{"compound": "tin dioxide", "space_group": "I-4", "method": "GW (G₀W₀@r²SCAN)", "calculated smallest direct gap [eV]": 4.824, "lab value": "SnO2 (tetragonal, P42/mnm): band gap 3.6 eV"}
{"compound": "ZnCdMgSe3", "space_group": "Cm", "method": "HSE06 hybrid DFT", "calculated smallest direct gap [eV]": 2.346, "hole mass (harmonic mean over directions) [m_e]": 0.414}
{"compound": "ordered Cd0.6Zn0.4Te", "space_group": "R3m", "system": "+1.5% axial strain in the [11-20] direction", "method": "HSE06 hybrid DFT", "calculated smallest direct gap [eV]": 1.538, "energy relative to the unstrained cell [meV/atom]": 1.065, "uniaxial stress, positive in tension [GPa]": 0.692, "lab value": "Cd0.6Zn0.4Te (alloy, F-43m): band gap 1.84 eV (film, 4.5 K, exciton photoluminescence plus binding energy)"}
{"compound": "bismuth selenochloride", "space_group": "R3m", "method": "rev-vdW-DF2", "calculated smallest direct gap [eV]": 1.285}
{"compound": "PbBa2F6", "space_group": "Immm", "system": "+1.6% (010) biaxial strain, out-of-plane dimension fixed", "method": "DD-RSH-CAM", "calculated smallest direct gap [eV]": 9.367}
{"compound": "IrLiSSe", "space_group": "R3m", "method": "PBE0", "calculated smallest direct gap [eV]": 2.637}
{"compound": "Cs4Sn3PbSb4", "space_group": "P3m1", "method": "DFT-LDA", "calculated smallest direct gap [eV]": 0.437}
{"compound": "SrO4Br2", "space_group": "Ccce", "method": "vdW-DF-cx", "remark": "doubtful: it relaxed to a cell whose proportions differ from the given one's by over 8%", "calculated smallest direct gap [eV]": 1.320}